Task: estimate the PET-OMAD-S (machine-learned potential) result for PtPdZn2 in #47.
Answer: shear modulus (Hill average) 64.63 GPa, Young's modulus (Hill average) 171.8 GPa, Poisson's ratio (Hill average) 0.329, longitudinal speed of sound in a polycrystal 4.422 km/s, transverse speed of sound in a polycrystal 2.232 km/s and elastic Debye temperature 310.4 K

Task: estimate the HSE06@PBE result for Cs2Nb2I3Br3 in #38 ((001)-plane biaxial strain: +1%).
Answer: calculated smallest direct gap 1.633 eV

Q: What does DFT (r2SCAN) give for CSi7 in #6 (uniaxially strained by -4.5% along [100])?
A: The lattice constant a is 5.763 Å, the lattice constant b is 3.644 Å, the lattice constant c is 6.381 Å, the density is 2.585 g/cm³, the mean distance to the nearest neighbour is 2.111 Å and the shortest distance from C to its first shell of neighbours is 1.896 Å.

Task: estimate the DFT (r2SCAN) result for Ba3Al2Si2 in #71 ((100)-plane biaxial strain: -1.5%).
Answer: longest distance from Ba to its first shell of neighbours 3.646 Å and strain normal to the (100) plane 0.543 %

Q: What does DFT (r2SCAN) give for AuAg7InSn in #6?
A: The shortest distance from In to its first shell of neighbours is 2.983 Å and the longest distance from In to its first shell of neighbours is 3.146 Å.

Task: estimate the PET-MAD-S 1.6 (machine-learned potential) result for Ti2TaVSi8 in #21 (remark: without LO-TO splitting).
Answer: highest zone-center phonon 440 cm⁻¹

Q: What does DFT (r2SCAN) give for LaScO3 in P3m1 (on the lattice of LaLuO3)?
A: The elastic constant C11 is 166.1 GPa, the elastic constant C12 is 114.5 GPa, the elastic constant C13 is 48.78 GPa, the elastic constant C33 is 88.45 GPa and the elastic constant C44 is 47.74 GPa.

Q: What does vdW-DF-cx give for BaPd2P2 in #123 (remark: doubtful: it includes the strain energy of another functional's geometry)?
A: The formation energy is -0.85 eV per atom.

Task: estimate the DFT (PBEsol) result for NbW2ReS8 in #25.
Answer: hole mass (harmonic mean over directions) 0.722 m_e

Task: estimate the optB88-vdW result for BeCu4O6 in R-3m (remark: doubtful).
Answer: magnetic moment 0.00 μB per atom

Q: What does DFT (PBEsol) give for ZrO2 in P42/nmc (-1.2% biaxial strain in the (001) plane) (remark: without LO-TO splitting)?
A: The highest zone-center phonon is 663 cm⁻¹.
Experimentally, unstrained ZrO2 (tetragonal, P42/nmc) has a highest zone-centre phonon of 648 cm⁻¹ (powder, Raman spectroscopy).

Q: What does DFT (PBEsol) give for InGaY2N4 in P-42m?
A: The formation energy is -1.00 eV per atom.

Task: estimate the PET-OMat-S (machine-learned potential) result for PdCuAuSn in #25.
Answer: shear modulus (Hill average) 19.52 GPa, Young's modulus (Hill average) 55.46 GPa, Poisson's ratio (Hill average) 0.421, longitudinal speed of sound in a polycrystal 3.444 km/s, transverse speed of sound in a polycrystal 1.275 km/s and elastic Debye temperature 168.3 K

Q: What does DFT (PBEsol) give for Pt4SiSn3 in Pm?
A: The formation energy is -0.56 eV per atom.

Q: What does DFT (PBEsol) give for NaLi6BiO6 in #166?
A: The hole mass (harmonic mean over directions) is 1.655 m_e.

Q: What does MACE-MPA-0 (machine-learned potential) give for ZrGeO4 in #123 (remark: without LO-TO splitting)?
A: The highest zone-center phonon is 626 cm⁻¹.
In the lab, ZrGeO4 (I41/a) shows a highest zone-centre phonon of 802 cm⁻¹ (powder, Raman spectroscopy).

Q: What does revPBE+D3(BJ) give for MgZnO2 in #187 (uniaxially strained by +1.6% along [0001])?
A: The energy relative to the unstrained cell is 1.805 meV/atom and the uniaxial stress, positive in tension is 3.253 GPa.

Task: estimate the PBE+D2 result for a nanosheet of ZrMo2O8 (biaxially strained in plane by +0.5%).
Answer: ionization energy 8.78 eV

Q: What does DFT (PBEsol) give for Pb2Hg2SeTe3 in #8?
A: The calculated smallest direct gap is 0.561 eV.

Task: estimate the DFT (PBEsol) result for LaMn2Li3 in #191 (uniaxial [1-100] strain of +2.4%, laterally clamped).
Answer: magnetic moment 0.00 μB per atom

Q: What does vdW-DF-C09 give for BaSrZrTiO6 in #25 (remark: doubtful)?
A: The hole mass (harmonic mean over directions) is 1.228 m_e.

Q: What does rev-vdW-DF2 give for MoSn2S6 in #12 ((001)-plane biaxial strain: -3.6%)?
A: The lattice constant a is 12.56 Å, the lattice constant b is 3.403 Å, the lattice constant c is 8.761 Å, the density is 4.744 g/cm³, the mean distance to the nearest neighbour is 2.469 Å and the shortest distance from Sn to its first shell of neighbours is 2.523 Å.

Q: What does B3LYP give for Ba2ZrTiO6 in #99 (with the lattice vectors of Pb2ZrTiO6)?
A: The calculated band gap is 4.31 eV.
Experiment gives unstrained Ba2ZrTiO6 (alloy, Pm-3m) a band gap of 3.3 eV (diffuse reflectance).

Q: What does DFT (r2SCAN) give for Ba2HfPbO6 in #123 (uniaxially strained by +4.5% along [100])?
A: The calculated band gap is 0.40 eV.